First-principles data

MgHg3SSe2Te [Cm]
functional: HSE
volume: 29.2 Å^3/atom

Sc2Cu2S2TeSe [Cm]
functional: SevenNet-l3i5+D3(BJ) (machine-learned potential)
Voigt–Reuss–Hill shear modulus: 25.32 GPa
aggregate Young's modulus Y (VRH): 66.92 GPa
maximum phonon frequency at Γ (simulation cell): 297.5 cm⁻¹
alloy formation enthalpy from the C2/m parent compounds ScCuSSe and ScCuSTe: 12.25 meV/atom
Poisson's ratio (Voigt–Reuss–Hill average): 0.321
polycrystalline longitudinal elastic wave velocity vl: 4.349 km/s

Si3GeS4 [Cm]
functional: HSE06+D3(BJ)
volume: 21.7 Å^3/atom

BaCaGa4O8 (barium calcium gallium oxide) [Imm2]
functional: HLE17
computed lowest direct bandgap: 4.376 eV

Cu2ZnGeTe4 [I-4], uniaxially strained by +2% along [100]
functional: vdW-DF3-opt2
computed energy gap: 0.00 eV

Nb-Pt compound NbPt3 [Pm-3m], +0.5% isotropic strain within the (001) plane
functional: BEEF-vdW
volume: 16.2 Å^3/atom
experiment: unstrained NbPt3 (P21/m): volume = 15.35 Å³/atom (diffraction)

cubic cesium cadmium chloride [Pm-3m]
functional: WC
volume: 28.1 Å^3/atom
experiment: volume = 28.12 Å³/atom (diffraction)

Zr-Ga-Bi compound Zr2GaBi3 [P-4m2]
functional: MS1
electronic density of states near the Fermi level (within about 0.2 eV): 0.442 states/eV per atom

Si (silicon) [P-62m]
functional: r²SCAN
volume: 14.0 Å^3/atom
experiment: Si (Fd-3m): volume = 20.02 Å³/atom (298 K, diffraction)

BaTiN2 (barium titanium nitride) [I-42d]
functional: GGA-PBEsol
mean electronic dielectric constant ε∞: 7.832
static refractive index n(0) averaged over directions: 2.799
extraordinary minus ordinary refractive index: -0.157

TaNb2N3 (tantalum niobium nitride) [Imm2]
functional: rev-vdW-DF2
computed energy gap: 0.44 eV

Ti-Zn-Al compound Ti2ZnAl3 [P63/mmc], keeping the Sc2ZnAl3 lattice
functional: GGA-PBEsol
resistivity ρ at 300 K: 61.8 micro-ohm cm

Hg2Cd4SeTe5 [P3m1]
functional: PET-MAD-S 1.6 (machine-learned potential)
ΔEf: -0.47 eV/atom

Au-In-Pd compound AuInPd2 [P4mm]
functional: DFT-LDA
remark: doubtful
Fermi-surface average of vF: 7.168 10⁵ m/s

TiGaSi (titanium gallium silicide) [Cmcm]
functional: PET-OMat-S (machine-learned potential)
remark: without LO-TO splitting
top zone-centre optical mode: 389 cm⁻¹

Ta2V2CN [P3m1], keeping the Ta2Nb2CN lattice
functional: WC
computed energy gap: 0.00 eV

Mg4SiSn [P4/mmm]
functional: rMS-RPBEl
ΔEf: -0.15 eV/atom

Al2CO [I-42d]
functional: SCAN+rVV10
ΔEf: -1.49 eV/atom

RbPtO6Br [P312]
functional: SevenNet-0 (machine-learned potential)
elastic stiffness coefficient c44: 13.64 GPa
Poisson's ratio (Voigt–Reuss–Hill average): 0.317
polycrystalline longitudinal elastic wave velocity vl: 4.003 km/s
speed of sound (shear waves, polycrystal): 2.074 km/s
Debye temperature (elastic): 271.4 K

MgMoSe4 [C2/c], +1.5% biaxial strain in the (010) plane
functional: rVV10
electronic density of states near the Fermi level (within about 0.4 eV): 0.375 states/eV per atom
strain-induced change in total energy: 2.492 meV/atom
half-trace of the in-plane stress tensor (compression negative): 1.049 GPa

Sr-Ca-Cu compound SrCa3Cu [Pm-3m]
functional: BEEF-vdW
B0: 19 GPa

PbZnSeTe [P3m1]
functional: GGA-PBEsol
volume: 31.7 Å^3/atom

CaAg4Sb2 (calcium silver antimonide) [R-3m]
functional: HSE
B0: 55 GPa

Ca4YScS6 (calcium yttrium scandium sulfide) [C2/m]
functional: MACE-MPA-0 (machine-learned potential)
Voigt–Reuss–Hill shear modulus: 44.49 GPa
aggregate Young's modulus Y (VRH): 108.5 GPa
Poisson's ratio (Voigt–Reuss–Hill average): 0.219
polycrystalline longitudinal elastic wave velocity vl: 6.334 km/s
speed of sound (shear waves, polycrystal): 3.800 km/s
Debye temperature (elastic): 447.6 K

CaCd5As4 [P-3m1]
functional: GGA-PBEsol
B0: 58 GPa

IrCoGe4 (iridium cobalt germanide) [P4/mmm]
functional: GGA-PBEsol
computed energy gap: 0.00 eV

Cs3RbAu2P2 [Pm], +1.5% biaxial strain in the (001) plane
functional: r²SCAN
min. optical phonon freq. at Γ (imag. as negative): 24.11 cm⁻¹

Y2C (diyttrium carbide) [P-3m1]
functional: HISS
electronic density of states near the Fermi level (within about 0.2 eV): 0.602 states/eV per atom
Fermi-surface average of vF: 2.532 10⁵ m/s

CaPd2PSi [I4mm]
functional: GGA-PBEsol
B0: 124 GPa

HfRu2B2 (hafnium ruthenium boride) [I4/mmm], at 8 GPa
functional: PET-MAD-S 1.6 (machine-learned potential)
min. optical phonon freq. at Γ (imag. as negative): 116.1 cm⁻¹

β-zirconium molybdate, uniaxially strained by +2% along [100]
functional: evGW@r²SCAN
computed energy gap: 5.18 eV

Ga2SSe2 [I41md]
functional: r²SCAN
min. optical phonon freq. at Γ (imag. as negative): 57.43 cm⁻¹
directionally averaged lattice thermal conductivity κL at 300 K: 3.567 W/mK
κ_lat ⊥ c at 300 K: 3.777 W/mK
κL along the c axis at 300 K: 3.147 W/mK
Tr(κL)/3 at 300 K with zero isotopic mass variance: 3.602 W/mK